First-principles data

| crystal | space group | system | method | remark | result | measured |
|---|---|---|---|---|---|---|
| As2Se3 (arsenic triselenide) | C2/m | freestanding sheet, 2 monolayers | PBE+D3(BJ) | - | IP 5.1 eV | - |
| TiVO4 | Cmmm | (100) surface, 13.0 Å film | DFT (PBE) | - | average nearest-neighbor distance ⟨d_NN⟩ 1.849 Å; extent of the slab's atomic coordinates along the surface normal 12.79 Å; separation of the closest pair of atoms 1.751 Å | - |
| InGa3Se3S | P3m1 | biaxially strained by +2% in the ordered crystal's own (0001) plane | PBE+D3(BJ) | - | computed widest gap in the density of states around E_F 0.370 eV; computed highest occupied to lowest unoccupied eigenvalue gap 0.370 eV | - |
| Bi4Sb2Te9 | - | sheet | PET-OMAD-S (machine-learned potential) | - | E_form -0.2 eV atom⁻¹ | - |
| Janus SnSSe | P3m1 | freestanding sheet, 4 monolayers | DFT (LDA) | doubtful | electron affinity 6.0 eV | - |
| SnSO4 (stannous sulfate) | Pnma | freestanding sheet, 1 layer thick | rev-vdW-DF2 | - | cleavage energy E_cl 0.6 J/m2 | - |
| spinel cadmium stannate | - | neutral Sn vacancy, 28 atoms/cell | LAK | - | computed highest occupied to lowest unoccupied eigenvalue gap 0.060 eV | - |
| rock-salt cesium chloride (1 1 0) | Fm-3m | film 7.3 angstroms in thickness | DFT (PBEsol) | - | electron affinity 1.4 eV | - |
| BaPbTi2O6 | Imm2 | substitutional Fe on the Ti site, 25% Fe doping | PBE0 | doubtful | computed widest gap in the density of states around E_F 1.656 eV | - |
| Na2S (sodium sulfide) | Fm-3m | (1 1 0) facet, film 6.8 angstroms in thickness | DFT (LDA) | - | average nearest-neighbor distance ⟨d_NN⟩ 2.706 Å; extent of the slab's atomic coordinates along the surface normal 4.417 Å; separation of the closest pair of atoms 2.691 Å | - |
| Al3InGa2As6 | P1 | - | DFT (r2SCAN) | - | energy relative to the composition-weighted average of In2GaAs3 and Al2GaAs3 in their Imm2 forms 4.144 meV/atom | - |
| HfPtGe2 (1 0 0) | Pmn21 | film 5.7 angstroms in thickness | PET-MAD-S 1.6 (machine-learned potential) | - | surface energy γ 1.4 J/m2 | - |
| O3-type sodium chromium disulfide | - | - | DFT (r2SCAN) | - | maximum atom-resolved spin moment 3.039 μB | ordered moment = 3 μB (O3-type layered, rhombohedral, for Cr, quoted experimental value) |
| Sn2Si4C3Ge3 | P3m1 | - | PET-OMAD-S (machine-learned potential) | - | Hill-averaged shear modulus G_H 53.26 GPa; E_Hill 136.0 GPa; C11 173.5 GPa; C12 61.76 GPa; C13 56.81 GPa; C33 219.0 GPa | - |
| ordered InSe0.5S0.5 | P3m1 | freestanding sheet, 1 layer thick | PBE+D3(BJ) | - | cleavage energy E_cl 0.3 J/m2 | - |
| TiMo | Cmmm | neutral Ti vacancy, 32 atoms/cell | DFT (r2SCAN) | - | mean density of states in a window of roughly ±0.4 eV centred on E_F 1.028 states/eV per atom | - |
| RuIrZnSn | P4mm | - | DFT (PBEsol) | - | elastic-constant Debye temperature T_D 347.2 K | - |
| BeCdHgSe3 | P3m1 | substitutional Ga on the Hg site, 1 out of 4 | DFT (r2SCAN) | - | unit-cell parameter a 4.074 Å; c 10.35 Å; mean dopant–neighbour distance over the 4 closest atoms 2.467 Å; per-atom volume change ΔV/V_0 -0.584 % | - |
| CsCl-type cobalt monosilicide (1 1 0) | - | film 5.9 angstroms in thickness | DFT (PBE) | doubtful | magnetic moment per atom 0.1 Bohr magnetons per atom | - |
| AlBAsSb | R3m | - | WC | - | mean density of states in a window of roughly ±0.2 eV centred on E_F 0.190 states/eV per atom; average Fermi velocity 3.929 10⁵ m/s | - |
| ZnIn2S4 (zinc indium sulfide) | - | substitutional Bi on the Zn site in a sheet, +1.2% in-plane biaxial strain, 1 in 4 substituted | PBE+rVV10L | doubtful | work function φ 3.9 eV | - |
| NiCu | Pm-3m | (110) surface, 9.8 Å film | DFT (PBEsol) | - | work function φ 5.1 eV | - |
| FeAlGaF9 | P3m1 | - | HSE03 | doubtful: the step to a band edge, which was taken from another method's bands, may not hold here | computed energy band gap 5.0 eV | - |
| ordered PbSe0.25S0.75 | - | freestanding sheet | DFT (PBE) | doubtful | electron affinity 4.7 eV | - |
| In2AlAsSb2 (11-20) | P3m1 | film 9.0 angstroms in thickness | DFT (PBE) | - | surface energy γ 0.4 J/m2 | - |
| Cd6Te5Se | P31m | - | DFT (PBE) | - | reciprocal of the direction-averaged inverse hole effective mass 0.157 m_e; Hill-averaged shear modulus G_H 13.16 GPa; E_Hill 35.26 GPa; C11 55.10 GPa; C12 29.83 GPa | - |
| BAlN2 (1 0 0) | Pmn21 | film 9.9 angstroms in thickness | DFT (PBEsol) | - | IP 5.2 eV | - |
| zinc-blende cadmium selenide | F-43m | - | DFT (PBE) | - | cell volume per atom 30 Å3/atom | CdSe (P63mc): volume = 28.05 Å³/atom (diffraction) |
| HfZrGe2O8 | I-4m2 | substitutional Al on the Ge site (site 1 of 2), 1 out of 6 | DFT (PBEsol) | - | total spin magnetic moment of the cell 0.971 μB; maximum atom-resolved spin moment 0.094 μB | - |
| Mn3Fe | Pm-3m | - | MEAM (force field) | - | cell volume per atom 12 Å3/atom | - |
| HfNb2CN2 (0 0 1) | Immm | film 14.1 angstroms in thickness | DFT (PBE) | doubtful: it includes the strain energy of another functional's geometry | surface energy γ 2.0 J/m2 | - |
| ordered Sb2Se1.5Te1.5 | - | freestanding sheet | DFT (LDA) | doubtful | IP 4.7 eV | - |